We ran GW (G₀W₀@PBE) on B1 CsF (+3% (001) biaxial strain) and found that its computed band gap is 8.07 eV. In the lab, unstrained CsF (NaCl structure, Fm-3m) shows a band gap of 9.8 eV.
We ran HSE06@PBE on MoS4Se4W3 [No. 25] and found that its computed band gap is 1.23 eV.
We ran PBE0 on MoSSe [No. 187] (-2% (0001) biaxial strain) and found that its computed band gap is 2.04 eV. When MoSSe (P3m1) is measured, the optical gap is 1.68 eV (film, 1 layer, photoluminescence).
When MgCdGa2Al2O8 [Imm2] (-1% uniaxial strain along [100]) is calculated with LDA, the computed band gap is 2.75 eV.
When Cu2AlGaO4 [Imm2] (+0.5% biaxial strain in the (001) plane) is calculated with PBEsol, the computed band gap is 1.41 eV. Experiment gives unstrained CuAl0.5Ga0.5O2 (alloy, R-3m) a band gap of 2.84 eV (optical absorption).
When GaAlN2 [P3m1] (-3.6% biaxial strain in the (0001) plane, other dimensions held) is calculated with HSE06@PBE, the computed band gap is 4.20 eV.
We ran rev-vdW-DF2 on Mo4SSeTe6 [No. 156] (+1.5% strain applied along the [11-20] axis) and found that its computed band gap is 0.00 eV.
When MgO3Zn2 [No. 164] is calculated with HSE06@PBE, the computed band gap is 3.74 eV. Experiment gives MgO3Zn2 (alloy, P63mc) a band gap of 3.99 eV (film, optical transmission).
When C2GeSi [No. 25] is calculated with PBE0@PBE, the computed band gap is 2.93 eV.
We ran PBE on a sheet of Co2Cl3Br3 and found that its computed band gap is 1.02 eV.
We ran GW (G₀W₀@LDA) on AlN2Y [No. 123] and found that its computed band gap is 0.71 eV.
We ran PBE on Cd3PbSe2Te2 [No. 6] and found that its computed band gap is 0.97 eV.